Simulation summary

crystal & space group & system & functional & remark & result & experiment \\
\hline
tetragonal Cd1 Ge2 Mg1 P4 & I-4 & - & r2SCAN meta-GGA & - & r2SCAN-BTE phonon thermal conductivity at 300 K, maximised over all directions 13.74 W/m-K & - \\
orthorhombic B4 Pu1 Ru1 & Cmmm & - & r2SCAN meta-GGA & - & net magnetic moment μ 0.00 μB per atom & - \\
trigonal Cd3 S1 Te2 & P3m1 & gap: HSE06, wavelength: 589, thickness: 500 & r2SCAN with spin-orbit coupling, by independent particles and with the shift to HSE06's gap, where absorption reaches 1 per μm & - & optical absorption edge (taken at α = 1 μm⁻¹, SOC included) 0.93 eV & - \\
tetragonal germanium disulfide & I-42d & - & r2SCAN meta-GGA & - & formation enthalpy -0.40 eV/atom & GeS2 (P21/c): formation enthalpy = -125 kJ/mol (at 298 K, by fluorine bomb calorimetry) \\
tetragonal Cd1 Se5 Zn4 & I-4 & temperature: 900, bands: hse06, carriers: electrons, doping: 19 & strained cells' levels (r2SCAN, without spin-orbit coupling) & - & CBM deformation potential E_def 5.8 eV & - \\
hexagonal Co2 Hf3 In3 & P-62m & - & DFT (PBEsol) & - & calculated bandgap 0.00 eV & - \\
orthorhombic Cu1 Rh1 Zr1 & Cmcm & - & r2SCAN meta-GGA & - & principal plasma energy ratio ħω_p,mid/ħω_p,max 0.98; solar absorptance of a flat surface 41 %; T_vis (daylight, 10 nm thick film) 23 %; −Re(ε)/Im(ε) at a wavelength of 633 nm 0.05; reflectance R at λ = 633 nm 55 %; absolute reflectance anisotropy between polarizations at 633 nm 10 points & - \\
monoclinic Hf1 La4 N5 & C2/m & - & r2SCAN meta-GGA & - & lowest principal plasma energy 3.24 eV; principal plasma energy ratio ħω_p,mid/ħω_p,max 0.96; solar absorptance of a flat surface 67 %; T_vis (daylight, 10 nm thick film) 67 %; −Re(ε)/Im(ε) at a wavelength of 633 nm 0.00; reflectance R at λ = 633 nm 21 % & - \\
cubic Al2 O1 Ti6 & Fm-3m & - & r2SCAN meta-GGA & - & volumetric mass density 4.40 g/cm³; ΔE vs. competing phases 17 meV per atom; cohesion energy 5.13 eV/atom; electronic DOS g(E_F) 0.12 per eV per atom & - \\
monoclinic Hf1 O9 V3 & Cc & - & r2SCAN+U & the magnetic order is undecided & site magnetic moment (max.) 0.58 μB; net magnetization 0.05 T; energy advantage of parallel spin alignment over the best alternative arrangement 0.0 meV per magnetic atom & - \\
chalcopyrite CdSnAs2 & I-42d & - & r2SCAN+rVV10 & - & V/N 28.0 A^3/atom & - \\
Lu3Mn3Ga2Si & P-62m & - & r2SCAN+DMFT at 600 K with a fixed double counting & - & relative change in ρ at one-tenth of the assumed scattering rate 1 %; DMFT-calculated S²/ρ in the PM phase at 600 K 0.0 μW/(cm K²); κ_e(600 K) from paramagnetic DMFT 5.8 W/m-K & - \\
tetragonal Fe2 Ge1 Si1 & P4/mmm & (1 0 3) facet, ISPIN = 1 & r2SCAN meta-GGA & - & vacuum work function 4.75 eV & - \\
trigonal Al2 O7 Rb2 Sb2 & P-3m1 & - & r2SCAN+rVV10 & - & calculated bandgap 3.87 eV & - \\
alpha-Sr2VO4 & I4/mmm & - & r2SCAN meta-GGA & - & lowest principal plasma energy 0.38 eV; principal plasma energy ratio ħω_p,mid/ħω_p,max 1; solar absorptance of a flat surface 77 %; T_vis (daylight, 10 nm thick film) 88 %; −Re(ε)/Im(ε) at a wavelength of 633 nm 0.00; reflectance R at λ = 633 nm 13 % & - \\
orthorhombic Cu5 P3 Sr1 & Cmcm & - & r2SCAN meta-GGA & - & root mean square Fermi velocity 4.45 10⁵ m/s; plasma frequency ω_p along a 4.33 eV; b-axis plasma frequency 3.42 eV; plasma frequency ω_p along c 2.22 eV & - \\